| Formula | Space group | System | Theory | Remark | Result | experiment |
|---|---|---|---|---|---|---|
| MgZn | P-6m2 | +1.5% biaxial strain in the (0001) plane | LDA | - | (0001) out-of-plane strain -0.698 % | - |
| tetragonal BaIr2Bi2 | No. 139 | - | r²SCAN | - | D(E) averaged from about 0.2 eV below to about 0.2 eV above EF 0.551 states/eV per atom | - |
| WTiCN | P-3m1 | -0.75% biaxial strain in the (0001) plane | PBEsol | - | (0001) out-of-plane strain 0.525 % | - |
| trigonal tellurium | - | at a pressure of 4 GPa | PBE+D3(BJ) | - | relative volume change -8.420 % | - |
| CoCu3 | Cmmm | +1% uniaxial strain along [100] | PBEsol | - | lattice parameter along the a axis 5.104 Å; lattice constant b 7.142 Å; c-axis length 2.454 Å; mass density 9.266 g/cc; average nearest-neighbor distance ⟨dNN⟩ 2.454 Å; minimum distance from Cu to its nearest neighbors 2.454 Å | - |
| tetragonal ZrCo4Al8 | No. 139 | - | PW91 | - | formation enthalpy -0.54 eV/atom | - |
| monoclinic ordered Ga1.5Al0.5O3 | No. 8 | -0.5% biaxial strain parallel to (100) | PBE0@PBE | - | computed smallest direct gap 4.954 eV | Ga1.5Al0.5O3 (alloy, monoclinic beta, C2/m): band gap = 5.15 eV (film, XPS energy loss onset) |
| monoclinic Li4GeCO6 | No. 5 | - | r²SCAN | - | mass density 2.954 g/cc; average nearest-neighbor distance ⟨dNN⟩ 1.638 Å; lattice parameter along the a axis 9.374 Å; lattice constant b 5.314 Å; c-axis length 5.656 Å; β (conventional cell) 123.7 degrees | - |
| trigonal VHfSSe3 | No. 156 | uniaxially strained by +2% along [11-20] | LDA | - | D(E) averaged from about 0.2 eV below to about 0.2 eV above EF 0.374 states/eV per atom; spin polarisation near the Fermi level 44.52 %; largest local spin magnetic moment μ_spin 1.002 μ_B | - |
| orthorhombic Ta3VO10 | No. 38 | - | r²SCAN | - | computed bandgap 2.29 eV | - |
| hexagonal SnSb (tin antimonide) | No. 191 | - | PET-OMat-S (machine-learned potential) | - | lowest ω_opt(Γ) (< 0 if imaginary) 41.96 cm⁻¹ | - |
| tetragonal RbNi2As2 | No. 139 | - | SevenNet-0 (machine-learned potential) | doubtful: it relaxed to a cell whose proportions differ from the given one's by over 8% | volume 20.9 A^3/atom | - |